First-principles data

NaFeO3 (Fddd) | r2SCAN+U | E_f -1.28 eV/atom
BaRuPdSb2 (P4/nmm) | r2SCAN meta-GGA | bulk modulus 67 GPa
Sc3Pd3GeAs2 (P-62m) | r2SCAN meta-GGA | rigidity modulus 55 GPa | Young's modulus 145 GPa
Mn3(AsO4)2 (C2/m) | r2SCAN+U | E_f -1.81 eV/atom; vs measured: Mn3(AsO4)2 (phase not stated): formation enthalpy = -2366.3 kJ/mol (single crystal, 298.15 K)
uranium monosilicide (Pnma) | r2SCAN meta-GGA | maximum local moment m_max 1.05 Bohr magnetons | magnetization 0.00 T | modulus of the electron spin polarization P(E_F) 0.0 % | energy gain of the FM state over the most stable alternative spin configuration -21 meV per magnetic atom
cadmium(II) sulfate (I4_1/amd) | r2SCAN meta-GGA | atomic volume 12.1 Å3/atom; vs measured: CdSO4 (Pmn21): volume = 12.12 Å³/atom (diffraction)
monoclinic molybdenum dioxide (P2_1/c) | r2SCAN+rVV10 | atomic volume 10.9 Å3/atom; vs measured: volume = 10.96 Å³/atom (diffraction)
K2GdCuMo2O10 (P-1), compare: mixture | RPBE | E_g (RPBE) 0.81 eV
KFe3O6 (P6322) | r2SCAN+U (remark: the magnetic order is undecided) | net spin moment 0.00 Bohr magnetons per atom
BaCuNbSe4 (I-4) | r2SCAN+rVV10 | E_f -1.19 eV/atom
NaMnO2 (Cmmm) | a study of an altermagnet's splitting in HSE06 (with r2SCAN's k-mesh correction) (remark: from a coarse k-mesh) | HSE06-calculated average altermagnetic (AM) splitting of opposite-spin bands 0.062 eV
Li2SrSiS4 (I-42m) | DD-r2SCANH with spin-orbit coupling | computed E_g 4.58 eV; vs measured: band gap = 3.94 eV (powder, 295 K, diffuse reflectance)
GaMoO3 (R-3), transition: Néel | r2SCAN linear response, Monte Carlo | T_N (linear response) 775 K
LuIrIn5 (P4/mmm) | DFT (PBE) | atomic volume 23.2 Å3/atom
CsAu3Te2 (P-3m1) | HSEsol | computed E_g (direct) 2.81 eV | ρ 7.88 g cm⁻³ | E_compound − E_competing phases 5 meV per atom
chalcopyrite CuBSe2 | HSEsol | E_f -0.27 eV/atom